Calculated properties

According to r²SCAN+D3(BJ), AgInP₂Se₅S (P1) has an enthalpy of formation of -0.3 eV per atom.

According to vdW-DF3-opt2, Li₂ZrF₆ (dilithium hexafluorozirconate) (P3̄1m) has an enthalpy of formation of -3.6 eV per atom.

According to N12, the potassium copper selenide KCuSe (Cmcm) (remark: doubtful: it includes the strain energy of another functional's geometry) has an enthalpy of formation of -0.6 eV per atom.

According to PET-OMat-S (machine-learned potential), TaMo7 (P4/mmm) has an enthalpy of formation of -0.1 eV per atom.

According to LDA, PtSi (platinum monosilicide) (P4/nmm) has an enthalpy of formation of -0.7 eV per atom. Experiment gives PtSi (Pnma) a formation enthalpy of -120 kJ/mol, or -0.62 eV/atom (298.15 K).

According to r²SCAN+rVV10, intermetallic BaAuSn (P6₃/mmc) has an enthalpy of formation of -0.8 eV per atom.

At the optB86b-vdW level, intermetallic SrZnInAl₂ (Imm2) (remark: doubtful: it includes the strain energy of another functional's geometry) shows an enthalpy of formation of -0.3 eV per atom.

At the BEEF-vdW level, the hafnium selenide Hf₃Se₂ (I4/mmm) shows an enthalpy of formation of -0.9 eV per atom.

According to RPA@r²SCAN, intermetallic Au₃Ag (P6̄m2) has an enthalpy of formation of 0.0 eV per atom.

According to r²SCAN+D4, C₄BiSbO₆ (Cm) (remark: doubtful: it includes the strain energy of another functional's geometry) has an enthalpy of formation of -0.9 eV per atom.

According to r²SCAN, BaAg2P2 (I4/mmm) has an enthalpy of formation of -0.5 eV per atom.

At the LDA level, CaGeF₆ (Fm3̄m) (remark: doubtful: it includes the strain energy of another functional's geometry) shows an enthalpy of formation of -3.2 eV per atom.

According to vdW-DF3-opt2, intermetallic CaAl₂Bi₂ (R3̄m) (remark: doubtful: it includes the strain energy of another functional's geometry) has an enthalpy of formation of -0.3 eV per atom.

At the MACE-MPA-0 (machine-learned potential) level, half-Heusler CoNbSb shows an enthalpy of formation of -0.3 eV per atom.

According to r²SCAN, Rb2PdF2I2 (Pmm2) has an enthalpy of formation of -1.8 eV per atom.

At the r²SCAN level, intermetallic Ba₂Rh (Fm3̄m) shows an enthalpy of formation of -0.2 eV per atom.